Calculated properties

At the LDA level, SnMnLi2S4 (#121) shows a net magnetic moment of 0.62 μB per atom.
At the GGA-PBE level, Zn2CdMnO4 (#6) (same cell size and shape as MgCdZn2O4) shows a net magnetic moment of 0.61 μB per atom.
According to LDA, a two-dimensional (2D) nanosheet of vanadium ditelluride (same cell size and shape as MoTe2) has a net magnetic moment of 0.22 μB per atom.
At the LAK level, IrRu (#65) shows a net magnetic moment of 0.76 μB per atom.
According to r²SCAN, NiPd (#59) (FM) has a net magnetic moment of 0.58 μB per atom.
At the r²SCAN level, Cr3ZrN4 (#65) shows a net magnetic moment of 1.07 μB per atom.
According to GGA-PBEsol, Ru3Mn3Ge2 (#38) has a net magnetic moment of 0.90 μB per atom.
According to GGA-PBEsol, RuTiO4 (#14) has a net magnetic moment of 0.09 μB per atom.
At the GGA-PBEsol level, Al8Co2TaTi (#44) ((001) in-plane biaxial strain of +3%, no out-of-plane cell relaxation) shows a net magnetic moment of 0.06 μB per atom.
According to GGA-PBE, Ir3Fe3AsP2 (#6) has a net magnetic moment of 0.68 μB per atom.
At the r²SCAN level, K4Cr2O5 (C2/c) shows a net magnetic moment of 0.00 μB per atom.
According to rSCAN, antiperovskite PtCr3N (FM) has a net magnetic moment of 1.25 μB per atom.
At the revTPSS level, spinel CoCr2O4 (Fd-3m) shows a net magnetic moment of 0.43 μB per atom. Experiment gives CoCr2O4 (Fd-3m) a net moment of 0.0114 μB/atom (the net moment of a conical spiral, on a single crystal).
At the GGA-PBE level, LiMn (#221) (same cell size and shape as MnV) shows a net magnetic moment of 1.68 μB per atom.
According to r²SCAN, Mn2Te3 (R-3c) has a net magnetic moment of 0.00 μB per atom.
At the GGA-PBE level, Hf2Fe3Ge (P63/mmc) shows a net magnetic moment of 0.67 μB per atom.
According to GGA-PBEsol, PtFe3B2 (#42) has a net magnetic moment of 1.05 μB per atom.
According to r²SCAN, Ni2ZnP2O8 (Fddd) has a net magnetic moment of 0.00 μB per atom.
According to GGA-PBEsol, CoNiCu (P3m1) (-1% uniaxial strain along [1-100]) has a net magnetic moment of 0.74 μB per atom.
At the LDA (VWN) level, Fe6LuGe3Si3 (#187) (+2.4% uniaxial strain parallel to [0001]) shows a net magnetic moment of 0.54 μB per atom.
At the WC level, VSe (P63/mmc) (remark: not the ground state) shows a net magnetic moment of 1.11 μB per atom.
According to GGA-PBEsol, chromium monosilicide (#194) (ferromagnetic (11-20) planes stacked antiferromagnetically) has a net magnetic moment of 0.00 μB per atom.
At the PBE+D3(BJ) level, WVS2Se2 (P-3m1) (on the lattice of WMoS2Se2) shows a net magnetic moment of 0.14 μB per atom.
According to GGA-PBEsol, BaMnAu2 (P4/mmm) (+1% biaxial strain in the (110) plane, other dimensions held) has a net magnetic moment of 1.05 μB per atom.